BiTiO3 [Pm-3m, #221], at 6 GPa / revTPSS / density of states within about 0.2 eV of the Fermi energy: 0.439 states/eV per atom
ScGaAlN3 [P3m1] / PET-MAD-S 1.6 (machine-learned potential) (remark: without LO-TO splitting) / highest Γ-point phonon frequency: 741 1/cm
Al2PAs [R3m, #160], +2.4% biaxial strain in the (0001) plane, other dimensions held / PET-MAD-S 1.6 (machine-learned potential) / frequency of the lowest Γ-point optical mode (negative values denote imaginary frequencies): 92.96 1/cm
AlB3N3P [Pmm2, #25] / PBE+D3(BJ) / length of lattice vector a: 2.614 Å / b-axis lattice constant: 6.494 Å / c lattice constant: 6.404 Å / mass per unit volume: 2.023 g cm⁻³ / ⟨dNN⟩: 1.496 Å
NaSnN [P6_3mc, #186], -1% uniaxial strain along [0001] / revPBE / average volume per atom: 18 A^3/atom [measured: unstrained NaSnN (P63mc): volume = 17.44 Å³/atom (220 K, diffraction)]
WMoN2 [P6_3/mmc, #194] / PET-OMat-S (machine-learned potential) / Voigt–Reuss–Hill shear modulus: 216.9 GPa / Young's modulus (Voigt–Reuss–Hill average): 544.1 GPa / elastic stiffness constant C11: 635.6 GPa / elastic stiffness constant C12: 243.2 GPa / elastic stiffness constant C13: 206.8 GPa / elastic stiffness constant C33: 739.2 GPa
Ga3As2Sb [C2221] / DFT-PBEsol / average volume per atom: 25 A^3/atom
La2Lu2N3F3 [Pm, #6], +2% biaxial strain in the (001) plane / DFT-PBEsol / calculated lowest direct bandgap: 1.963 eV
3C-silicon carbide, +1.5% uniaxial strain along [110] / Vashishta (force field) / average volume per atom: 10 A^3/atom [measured: unstrained SiC (F-43m): volume = 10.35 Å³/atom (diffraction)]
HgMgS2 [P4/mmm, #123] / PBE+D3(BJ) / density of states within about 0.2 eV of the Fermi energy: 0.206 states/eV per atom / Fermi-surface average of vF: 5.681 10⁵ m/s
ScGeSe2I [I-4m2], -2.4% biaxial strain in the (001) plane, other dimensions held / DFT (LDA) / total energy per atom referenced to zero strain: 10.42 meV/atom / avg. in-plane stress (+ = tension): -2.547 GPa
Cr2SO9 [Cmmm, #65] / DFT-PBE / magnetization M: 0.0 μB/atom
RhPt2 [P-3m1, #164], +1.5% biaxial strain in the (0001) plane / DFT-PBEsol / calculated electronic band gap: 0.0 eV
Ba2Zn3As2O2 [I4/mmm], +3% biaxial strain in the (100) plane / PBEsol+D3 / average volume per atom: 19 A^3/atom
HgZn2Sn3P6 [P-4m2, #115], -2% biaxial strain in the (110) plane / PW91 / average volume per atom: 24 A^3/atom
HfNbSn2Se8 [Cm] / DFT (LDA) / density of states within about 0.4 eV of the Fermi energy: 0.346 states/eV per atom
K3PtFeO4 [Cmcm, #63] / PBE+U / max. atomic spin moment ms: 4.150 μB
Sc5GaN6 [C2/m, #12] / DFT-PBE / average volume per atom: 11 A^3/atom
zinc chromite (ZnCr2O4) [I4_1/amd, #141] / PBE+U / magnetization M: 0.0 μB/atom
In2GaAlP4 [I-4, #82], -2% biaxial strain in the (100) plane / DFT-PBEsol / electron band mass: 0.29 m₀
titanium monoxide (TiO) [Pm-3m, #221] / DFT-r2SCAN (remark: doubtful: it includes the strain energy of another functional's geometry) / enthalpy of formation: -2.7 eV/atom [measured: TiO (α): formation enthalpy = -519 kJ/mol (298 K)]
indium suboxide (In2O) [Pn-3m, #224] / optB88-vdW / density of states within about 0.2 eV of the Fermi energy: 0.642 states/eV per atom
boron nitride (BN), sheet, +1% biaxial strain in its plane / DFT (LDA) / ionisation energy: 6.2 eV
Mg2AsBr [R3m] / DFT-PBE / Voigt–Reuss–Hill shear modulus: 9.33 GPa / Young's modulus (Voigt–Reuss–Hill average): 24.38 GPa / elastic stiffness constant C11: 57.78 GPa / elastic stiffness constant C12: 32.31 GPa / elastic stiffness constant C13: 8.85 GPa